Q: What does GGA-PBEsol give for L10 CoPt [P4/mmm] (+1.12% shear strain between [100] and [001])?
A: The net magnetic moment is 1.1 μB per atom.
Measurements on unstrained CoPt (P4/mmm) find a net moment of 1.2 μB/atom.

Q: What does r2SCAN+D3(BJ) give for OF2 [Fm-3m]?
A: The mean distance to the nearest neighbour is 2.109 Å, the lattice constant a is 4.870 Å and the shortest distance from O to another atom is 2.109 Å.

Task: estimate the GGA-PBEsol result for Ga7N2P5 [I-4m2].
Answer: calculated smallest direct gap 0.369 eV

Q: What does GGA-PBEsol give for InCr4NiSe8 [F-43m] (remark: doubtful)?
A: The bulk modulus is 79 GPa.

Q: What does HSEsol give for CsTlAg2Br4 [I222]?
A: The mean electron effective mass is 1.56 electron masses.

Q: What does PET-MAD-S 1.6 (machine-learned potential) give for BaSCl [C2/m]?
A: The bulk modulus is 24 GPa.

Task: estimate the LDA result for Mo3S2Te4 [P3m1].
Answer: calculated band gap 0.0 eV

Task: estimate the r²SCAN result for Ag4Pt [R-3m].
Answer: density of states within about 0.2 eV of the Fermi level 0.301 states/eV per atom, shear modulus (Hill average) 36.99 GPa, Young's modulus (Hill average) 101.4 GPa, elastic constant C11 205.3 GPa, elastic constant C12 109.3 GPa and elastic constant C13 89.05 GPa

Q: What does rSCAN give for Lu2S2Te [Immm]?
A: The mean electron effective mass is 0.35 electron masses.

Task: estimate the AM05 result for FeCo2Ni9 [P4/mmm] (pressurized to 4 GPa).
Answer: net magnetic moment 0.9 μB per atom

Task: estimate the r2SCAN+D3(BJ) result for Pt2S2SeTe [P21/m] (pressurized to 2 GPa).
Answer: longest distance from Te to its first shell of neighbours 2.660 Å and change in volume -6.465 %

Q: What does GGA-PBEsol give for Y5PAs4 [Immm] ((001) plane strained biaxially by +0.8%)?
A: The density of states within about 0.2 eV of the Fermi level is 0.116 states/eV per atom, the energy relative to the unstrained cell is 1.449 meV/atom and the mean in-plane stress, positive in tension is 1.337 GPa.

Q: What does HSE06 give for GdLa2O4Cl [P4/mmm]?
A: The net magnetic moment is 0.9 μB per atom.

Q: What does rev-vdW-DF2 give for PtMoSe3Te [Pm]?
A: The formation energy is -0.1 eV per atom.

Task: estimate the mBEEF result for SrHfSb2 [R-3m].
Answer: formation energy -0.8 eV per atom

Q: What does GGA-PBEsol give for Fe2AgMg3 [P4/mmm]?
A: The volume is 16 Å³ per atom.

Task: estimate the r2SCAN+rVV10 result for GeMoSe3Te [Pm].
Answer: mean distance from the Ge site to its 6 nearest neighbours 2.615 Å

Task: estimate the HSEsol result for Ta4Os2NiPdSn4 [I-4].
Answer: calculated smallest direct gap 1.248 eV

Task: estimate the GGA-PBEsol result for ZrPd6Ga [Amm2] (+1% biaxial strain in the (001) plane).
Answer: calculated band gap 0.0 eV

Q: What does SevenNet-l3i5 (machine-learned potential) give for BaSr3Sc2O6 [C2]?
A: The lowest optical phonon at the zone centre (negative if imaginary) is -38.03 cm⁻¹.

Task: estimate the LDA result for Co4PdRu3 [P-6m2] (remark: not the ground state).
Answer: density of states within about 0.2 eV of the Fermi level 1.359 states/eV per atom, spin polarisation near the Fermi level 6.56 % and largest spin moment on one atom 1.352 μB

Task: estimate the PBEsol+DMFT result for 1T-niobium disulfide [P-3m1] (pressurized to 2 GPa).
Answer: largest lasting moment of a d shell in the paramagnet 0.152 μB, largest instantaneous moment of a d shell 1.673 μB and mass enhancement of the quasiparticles 1.106

Task: estimate the HSE06 result for BaMn2Pb2 [I4/mmm] (constrained to the BaMn2Sn2 lattice).
Answer: density of states within about 0.2 eV of the Fermi level 0.131 states/eV per atom and largest spin moment on one atom 4.307 μB

Task: estimate the r2SCAN-L result for Zr3Ti3Sn2Ga [P-62m] (remark: doubtful: it includes the strain energy of another functional's geometry).
Answer: formation energy -0.5 eV per atom